Computed values

SevenNet-l3i5 (machine-learned potential) run on Co₆FeMn (No. 225) finished: volume = 11.0 Å³ per atom
PBE+U run on F₁₈Li₆NiV₂ (No. 12) finished: volume = 11.8 Å³ per atom
MACE-MPA-0 (machine-learned potential) run on Mg₃STe₂ (No. 164) finished: wavenumber of the lowest-lying optical phonon at the Brillouin zone centre (negative if imaginary) = 56.86 1/cm
PET-MAD-S 1.6 (machine-learned potential) run on D022 Al₃V finished: wavenumber of the lowest-lying optical phonon at the Brillouin zone centre (negative if imaginary) = 252.4 1/cm
PBE+D3(BJ) run on ordered Ge₀.₇₅Si₀.₂₅O₂ (No. 148), -0.8% axial strain in the [11̄00] direction finished: calculated minimum direct energy gap = 1.667 eV
MACE-MPA-0 (machine-learned potential) run on MgB2H8 (P42nm), +1% biaxial strain in the (100) plane finished: strain-induced change in total energy = 0.257 meV per atom, average in-plane stress (σ_xx + σ_yy)/2 (tensile > 0) = 0.467 GPa
DFT-PBE run on Ru₂TaTi (No. 123), under 8 GPa finished: DOS near E_F (about ±0.2 eV) = 0.773 states/eV per atom, mean carrier speed at the Fermi energy = 3.143 10⁵ m/s
DFT-PBEsol run on Ba2BiSbO6 (P4/mmm) finished: theoretical density = 7.362 g/cc, mean NN distance = 2.282 Å, cell parameter a = 4.298 Å, c = 8.564 Å, average distance from the Sb site to its 2 nearest neighbors = 2.010 Å
DFT (LDA) run on cubic CsPbF3 (Pm-3m) finished: m_e* = 0.41 m_e
SevenNet-0 (machine-learned potential) run on MnO₄P (No. 63), (001) biaxial strain, ε = -1% finished: volume = 11.2 Å³ per atom
GFN1-xTB (tight binding) run on 3C-CSi (No. 216), (111) biaxial strain, ε = +0.5% finished: wavenumber of the lowest-lying optical phonon at the Brillouin zone centre (negative if imaginary) = 675.9 1/cm
PBE+U run on CoF₅Tl₂ (No. 63) finished: volume = 19.8 Å³ per atom
GFN1-xTB (tight binding) run on ordered WS₁.₂₅Se₀.₇₅ (No. 156), (0001) biaxial strain, ε = -0.5% (remark: doubtful) finished: m_h* (harmonic average over directions) = 1.287 m_e
PET-OMat-S (machine-learned potential) run on AlCu₂InO₄ (No. 12) finished: volume = 12.2 Å³ per atom
DFT (LDA) run on As (No. 64), under 1 GPa finished: calculated band gap = 0.00 eV [measured: As (Cmce) at ambient pressure: band gap 0.29 eV (quoted from a scanning tunnelling study)]
DFT-PBEsol run on InO₆TlV₂ (No. 146) (remark: doubtful) finished: cell parameter a = 5.873 Å
DFT-PBE run on ScLiF4 (R-3m) finished: formation energy = -3.49 eV per atom
DFT-PBEsol run on LaNdO₃ (No. 156) finished: formation energy = -3.45 eV per atom
DFT-PBE run on GaNbO₄ (No. 26) finished: m_h* (harmonic average over directions) = 3.753 m_e
PET-OMAD-S (machine-learned potential) run on Tl3AsSe2S (Cm), -0.8% uniaxial strain along [001] finished: strain-induced change in total energy = 0.126 meV per atom, σ_uniaxial (tensile > 0) = -0.179 GPa
DFT-PBEsol run on Co₃Cu (No. 123) finished: DOS near E_F (about ±0.2 eV) = 1.111 states/eV per atom, mean carrier speed at the Fermi energy = 2.827 10⁵ m/s, spin polarization P close to the Fermi level = -71.46 %, shear modulus (VRH average) = 90.45 GPa, E_VRH = 238.2 GPa, elastic stiffness constant C11 = 366.8 GPa
SevenNet-0 (machine-learned potential) run on CNVZr (No. 156) finished: wavenumber of the lowest-lying optical phonon at the Brillouin zone centre (negative if imaginary) = 98.45 1/cm
DFT-PBEsol run on GaMnPt₂ (No. 225), using the Co₂MnGa cell parameters finished: DOS near E_F (about ±0.2 eV) = 0.649 states/eV per atom, mean carrier speed at the Fermi energy = 4.180 10⁵ m/s, spin polarization P close to the Fermi level = -39.71 %, elastic stiffness constant C11 = 418.5 GPa, elastic stiffness constant C12 = 694.2 GPa, elastic stiffness constant C44 = 238.5 GPa
DFT-PBEsol run on BrCu, nanosheet finished: formation energy = -0.35 eV per atom